Computed values

HSE06+D3(BJ) run on Ta2Mo2S7Te (space group P3m1) finished: theoretical band gap = 0.00 eV
DFT-HSE06 run on Cs2GeClBr3 (space group Immm), -3% equibiaxial strain in (001) finished: longest distance from Cl to its first shell of neighbours = 2.587 Å, strain normal to the (001) plane = 1.574 %
PBEsol+SOC run on Co3CuAl4 (space group Pmmm) finished: net magnetic moment = 0.10 μB/atom
mBEEF run on Mg2TaN3 (space group C2/c), uniaxial [010] strain of +1.5%, laterally clamped finished: hole mass (harmonic mean over directions) = 0.612 m_e, energy relative to the unstrained cell = 1.490 meV/atom, uniaxial stress, positive in tension = 3.205 GPa
SevenNet-l3i5 (machine-learned potential) run on Mn4Fe3Ni (space group P-4m2) finished: shear modulus (Hill average) = 95.89 GPa, Young's modulus (Hill average) = 256.5 GPa, elastic constant C11 = 321.3 GPa, elastic constant C12 = 218.8 GPa, elastic constant C13 = 240.6 GPa, elastic constant C33 = 324.0 GPa
DFT-PBEsol run on Ni3Tl2SeS (space group R3m) finished: density = 9.664 g/cm³, mean distance to the nearest neighbour = 2.337 Å, lattice constant a = 5.435 Å, lattice constant c = 14.02 Å, mean distance from the Ni site to its 2 nearest neighbours = 2.210 Å
DFT-r2SCAN run on wurtzite InAs (space group P63mc), +1.6% biaxial strain in the (10-10) plane finished: lattice constant c = 7.197 Å, density = 5.415 g/cm³, mean distance to the nearest neighbour = 2.650 Å, shortest distance from As to its first shell of neighbours = 2.650 Å, longest distance from As to its first shell of neighbours = 2.680 Å, strain normal to the (10-10) plane = -1.114 %; vs experiment: InAs (P63mc): a = 4.274, c = 7.025 Å (nanostructure, X-ray diffraction); unstrained InAs (F-43m): density = 5.66 g/cm³ (given as specific gravity)
PET-OMat-S (machine-learned potential) run on Pd2BiTe3 (space group P-3m1) finished: formation energy = -0.34 eV/atom
rVV10 run on α-KrF2 (space group I4/mmm) finished: energy relative to the P42/mnm structure = -10.21 meV/atom
BLYP run on CoNi2Zn (space group P4mm) finished: theoretical band gap = 0.00 eV
HISS run on MoPd5 (space group P-62m) finished: theoretical band gap = 0.00 eV
r²SCAN+SOC run on RuIn2 (space group I4/mcm), cell parameters taken from RuSn2 finished: theoretical band gap = 0.00 eV
DD-r²SCANH run on BVO (space group Cmcm) finished: theoretical band gap = 3.71 eV
HISS run on C3H6N2S (space group P21/c), under an applied pressure of 0.5 GPa finished: theoretical band gap = 5.42 eV
MACE-MPA-0 (machine-learned potential) run on TaPt6Sn (space group P4/mmm) (remark: without LO-TO splitting) finished: highest zone-center phonon frequency = 164 cm-1
r²SCAN+D3(BJ) run on XeF4 (space group I4/m), at 4 GPa finished: mean electron effective mass = 1.78 m_e
DFT-r2SCAN run on Zr2V2SiGe (space group I4mm) finished: formation energy = -0.77 eV/atom
DFT-r2SCAN run on RbLiH2Br2Cl2 (space group C2), +2.4% uniaxial deformation along [010] finished: theoretical band gap = 5.23 eV
DFT-r2SCAN run on CaLiGa3 (space group I-4m2) finished: density = 4.393 g/cm³, mean distance to the nearest neighbour = 2.669 Å, lattice constant a = 4.202 Å, lattice constant c = 10.97 Å, mean distance from the Li site to its 4 nearest neighbours = 2.583 Å
DFT-PBEsol run on CuHg2GaTe4 (space group I-4) finished: lattice constant a = 6.273 Å, lattice constant c = 12.36 Å, density = 7.132 g/cm³, mean distance to the nearest neighbour = 2.625 Å
rVV10 run on Al3BN2Sb2 (space group Pm), cell parameters taken from Ga3BN2Sb2 finished: density of states within about 0.2 eV of the Fermi level = 0.262 states/eV per atom
DFT-HSE06 run on Ti2Nb2MoNi (space group P4mm) (remark: doubtful: it includes the strain energy of another functional's geometry) finished: formation energy = -0.08 eV/atom
optB86b-vdW run on Ru3Al2Si (space group Cmmm), +4.5% equibiaxial strain in (100) finished: density of states within about 0.2 eV of the Fermi level = 0.631 states/eV per atom
PET-OMat-S (machine-learned potential) run on Ca2MgCu4Ga3 (space group P-4m2) finished: elastic constant C44 = 16.96 GPa, Poisson's ratio (Hill average) = 0.373, longitudinal speed of sound in a polycrystal = 4.103 km/s, transverse speed of sound in a polycrystal = 1.846 km/s, elastic Debye temperature = 234.1 K
DFT-PBEsol run on Li4Sr4As3P (space group Pm), at 1 GPa finished: mean electron effective mass = 0.50 m_e
DFT-HSE06 run on Ag3TlZrS4 (space group P-43m), +1% equibiaxial strain in (001) finished: mean electron effective mass = 0.65 m_e
WC run on RbZn2Cl5 (space group C2) finished: mean electron effective mass = 0.43 m_e
CHGNet 0.3.0 (machine-learned potential) run on GaCoF6 (space group R-3), -1.5% uniaxial deformation along [0001] finished: volume = 12.4 Å³/atom
DFT-HSE06 run on CrCdO6I (space group P-31c), without spin polarization (remark: doubtful: it includes the strain energy of another functional's geometry) finished: energy relative to the ferromagnetic start = 3117 meV per Cr atom
DFT (LDA) run on Ta4Cr3C7 (space group R3), up-up-down magnetic order (remark: doubtful) finished: density of states within about 0.4 eV of the Fermi level = 0.450 states/eV per atom, largest spin moment on one atom = 0.001 μB, energy relative to the parallel start = 0.030 meV per Cr atom
SevenNet-0 (machine-learned potential) run on Tl5CuO2Te (space group P4/mmm) (remark: without LO-TO splitting) finished: highest zone-center phonon frequency = 596 cm-1
DFT-PBEsol run on Sc4InAl2N7 (space group R-3m) finished: hole mass (harmonic mean over directions) = 0.606 m_e